When Cu2InGaO4 (space group P-3m1) (in the unit cell of Cu2InAlO4) is calculated with GW (G0W0 from PBEsol), the calculated Eg (direct) is 2.457 eV.
When YBa2TaO6 (space group P4/mmm) (under an applied pressure of 12 GPa) is calculated with HSE06@PBE, the calculated Eg is 2.30 eV. In experiments on YBa2TaO6 (Fm-3m) at ambient pressure, the band gap is 4.6 eV (powder, diffuse reflectance).
We ran MACE-MPA-0 (machine-learned potential) on Ge2V3C3Sn2 (space group P3m1) and found that its lowest optical-branch frequency at the BZ center (negative for an imaginary mode) is 30.68 cm^-1.
When LaIr3Ge2 (space group P6/mmm) (ε_[1-100] = -1.5%, uniaxial) is calculated with DFT-PBEsol, the mean atomic volume is 17.3 Å3/atom.
When Cu2ZrP2 (space group P-3m1) (+0.8% (0001) biaxial strain) is calculated with DFT-PBEsol, the mean atomic volume is 15.2 Å3/atom.
We ran DFT-r2SCAN on MoB-type WB (ε_[110] = -2%, uniaxial) and found that its mean atomic volume is 10.3 Å3/atom. As measured, unstrained WB (I41/amd) has a volume of 10.27 Å³/atom (diffraction).
We ran DFT-PBEsol on Si2GeP4 (space group P2_1/m) and found that its formation enthalpy is 0.14 eV atom⁻¹.
When HfZrO4 (space group P-4m2) is calculated with MACE-MPA-0 (machine-learned potential) (remark: without LO-TO splitting), the highest phonon wavenumber at q = 0 (without LO–TO splitting) is 630 cm^-1.
When NaAg2Br2I (space group P3m1) is calculated with DFT-PBE (remark: doubtful: it includes the strain energy of another functional's geometry), the formation enthalpy is -0.80 eV atom⁻¹.
When HfTi2GeO8 (space group P2/m) is calculated with DFT (LDA) (remark: doubtful: it includes the strain energy of another functional's geometry), the formation enthalpy is -3.11 eV atom⁻¹.
We ran PET-OMat-S (machine-learned potential) on W6AlSiC4 (space group P-6m2) and found that its mean atomic volume is 12.3 Å3/atom.
When ZrSiC2 (space group P3m1) (ε_[1-100] = +2%, uniaxial) is calculated with HSE06@PBE, the calculated Eg is 1.43 eV.